Simulation summary

RPA@r²SCAN run on TaPt₂ (Immm, #71) finished: energy of formation = -0.80 eV/atom
TM run on NaSnAs (P6₃mc, #186) (remark: doubtful: it includes the strain energy of another functional's geometry) finished: energy of formation = -0.37 eV/atom
PBEsol run on Pd₂P₄SO₁₁ (P2, #3) finished: energy of formation = -1.59 eV/atom
MACE-MPA-0 (machine-learned potential) run on Pd2NiGe4 (R-3m) finished: energy of formation = -0.26 eV/atom
rVV10 run on alpha-molybdenum ditelluride finished: energy of formation = -0.18 eV/atom; vs experiment: MoTe2 (P21/m): formation enthalpy -84 kJ/mol (powder, 298.15 K, quoted from O'Hare and Hope)
PBEsol run on Ba4SbBr5 (Immm) finished: energy of formation = -2.06 eV/atom
PBEsol run on YGaAlN₃ (P6₃mc, #186) finished: energy of formation = -1.01 eV/atom
r2SCAN run on Tl2SeI4 (I4/mmm) finished: energy of formation = -0.54 eV/atom